Calculated properties

With HISS+SOC, we obtain for Au2ZnSb (gold zinc antimonide) (R3m) a calculated bandgap energy of 0.0 eV.
Calculations on SrRhGe2Si (I4mm) with HSEsol yield a DOS within ~0.2 eV of EF of 0.296 states/eV per atom.
Measurements on unstrained Ga2O3 (C2/m) find a volume of 10.44 Å³/atom (273 K, diffraction). Calculations on beta-Ga2O3 (C2/m) (-1% uniaxial strain along [010]) with DFT (r2SCAN) yield a volume per atom of 10 Å³/atom.
With LDA (VWN), we obtain for intermetallic CoPdAg2In (P3m1) (under biaxial strain of +2.4% in the (0001) plane) a net spin moment of 0.4 μ_B/atom.
With PET-OMat-S (machine-learned potential), we obtain for CaAlLaAg (P4mm) a VRH shear modulus G of 19.32 GPa, an aggregate Young's modulus Y (VRH) of 50.14 GPa, a C11 of 54.86 GPa, a C12 of 35.51 GPa, a C13 of 34.15 GPa and a C33 of 54.64 GPa.
Calculations on intermetallic Y3AuZn2 (P-3m1) with SOGGA yield a volume per atom of 22 Å³/atom.
Calculations on ordered Ti2In0.5Al0.5 (P-6m2) with DFT (PBEsol) yield a calculated bandgap energy of 0.0 eV.
Calculations on InBSb2 (P-4m2) (+0.8% uniaxial deformation along [001]) with TM yield a DOS within ~0.2 eV of EF of 0.136 states/eV per atom, an E(ε) − E(0) of 0.402 meV/atom and a uniaxial tensile stress (negative in compression) of 0.581 GPa.
Calculations on intermetallic FeBe3 (P4/mmm) (-1.6% uniaxial deformation along [110]) with hybrid DFT (HSE06) (remark: not the ground state; doubtful: it relaxed to a cell whose proportions differ from the given one's by over 8%) yield a calculated bandgap energy of 0.0 eV.
Measurements on NiCu2Zn (P4/mmm) find a volume of 12.01 Å³/atom (diffraction). Calculations on intermetallic NiCu2Zn (P4/mmm) with vdW-DF-C09 yield a volume per atom of 11 Å³/atom.
Calculations on intermetallic V2W3 (R-3m) with DFT (r2SCAN) yield a DOS within ~0.2 eV of EF of 0.535 states/eV per atom, a Drude plasma energy ħω_p averaged over directions of 5.836 eV, an ωp (basal plane) of 6.006 eV, a Drude ħω_p (c-axis component) of 5.480 eV, a (ρλ)_ab of 9.290 10⁻¹⁶ Ω m² and a ρλ product along [001] of 11.26 10⁻¹⁶ Ω m².
With PBEsol+DMFT, we obtain for intermetallic IrCoCuAl (F-43m) a calculated bandgap energy of 0.0 eV.